Task: estimate the HSE06 result for HP-bismuth sesquioxide (-0.8% biaxial strain parallel to (10-10)).
Answer: V/N 16.1 Å3/atom
Experimentally, unstrained Bi2O3 (P-421c) has a volume of 16.88 Å³/atom (diffraction).

Task: estimate the PET-MAD-S 1.6 (machine-learned potential) result for cubic indium digermanate.
Answer: V/N 10.5 Å3/atom
As measured, In2Ge2O7 (C2/m) has a volume of 12.73 Å³/atom (300 K, diffraction).

Task: estimate the PBEsol result for C3 Ge3 Si1 Sn3 (space group Cm, monoclinic).
Answer: V/N 17.4 Å3/atom

Task: estimate the LDA result for Mg2Li (space group C2/c).
Answer: V/N 20.2 Å3/atom

Q: What does MACE-MPA-0 (machine-learned potential) give for MgCu2SiSe4 (space group Pmn21) (+2.4% uniaxial strain along [010])?
A: The V/N is 22.8 Å3/atom.
Measurements on unstrained MgCu2SiSe4 (Pmn21) find a volume of 21.98 Å³/atom (293 K, diffraction).

Task: estimate the PET-OMAD-S (machine-learned potential) result for Ag1 Cu1 Mo8 (space group P-1, triclinic).
Answer: V/N 15.2 Å3/atom

Q: What does AM05 give for Ge8 Mg3 Zn1 (space group R-3m, rhombohedral)?
A: The V/N is 20.5 Å3/atom.

Q: What does PBEsol give for Ba1 Sr1 Te2 (space group R-3m, rhombohedral)?
A: The V/N is 38.9 Å3/atom.

Q: What does PET-MAD-S 1.6 (machine-learned potential) give for C6 Nb5 Zr1 (space group P4/mmm, tetragonal)?
A: The V/N is 11.6 Å3/atom.

Q: What does PBEsol give for Mg1 Se2 Te3 Zn4 (space group I-4m2, tetragonal)?
A: The V/N is 26.5 Å3/atom.

Task: estimate the MS1 result for Fe1 Ti2 V3 (space group R-3m, rhombohedral).
Answer: V/N 14.1 Å3/atom

Q: What does SCAN give for Pt1 S1 Sn1 (space group Pca2$_{1}$, orthorhombic)?
A: The V/N is 19.1 Å3/atom.

Q: What does PBEsol give for Hf1 Mo1 N1 (space group P4/nmm, tetragonal)?
A: The V/N is 12.9 Å3/atom.

Q: What does vdW-DF-cx give for antiperovskite La$_{3}$AlN?
A: The V/N is 26.1 Å3/atom.

Task: estimate the HSE06 result for Ca3GeN3 (space group R-3).
Answer: V/N 16.1 Å3/atom

Task: estimate the HISS+SOC result for Hg1 Mg2 S1 Se2 (space group P3m1, trigonal).
Answer: V/N 25.7 Å3/atom

Task: estimate the r²SCAN+D3(BJ) result for elemental sulfur (space group C222$_{1}$, orthorhombic).
Answer: V/N 24.7 Å3/atom
In the lab, S (Fddd) shows a volume of 25.76 Å³/atom (298 K, diffraction).

Task: estimate the PBEsol result for CdZn4Se4Te (space group R3m).
Answer: V/N 24.5 Å3/atom

Q: What does r²SCAN give for Al2 B1 In1 N1 P3 (space group Cm, monoclinic)?
A: The V/N is 16.8 Å3/atom.

Task: estimate the rSCAN result for NbAl (space group P213).
Answer: V/N 17.2 Å3/atom

Task: estimate the LDA result for Al1 In2 N4 Sc1 (space group R-3m, rhombohedral).
Answer: V/N 11.0 Å3/atom

Task: estimate the MS-PBEl result for As2 La1 Mg2 (space group P-3m1, trigonal).
Answer: V/N 24.3 Å3/atom

Task: estimate the PBEsol result for Nb1 Ta1 V1 (space group Imma, orthorhombic).
Answer: V/N 16.6 Å3/atom

Q: What does HSE06 give for Ge1 In2 Se4 Sn1 (space group P2/m, monoclinic)?
A: The V/N is 24.9 Å3/atom.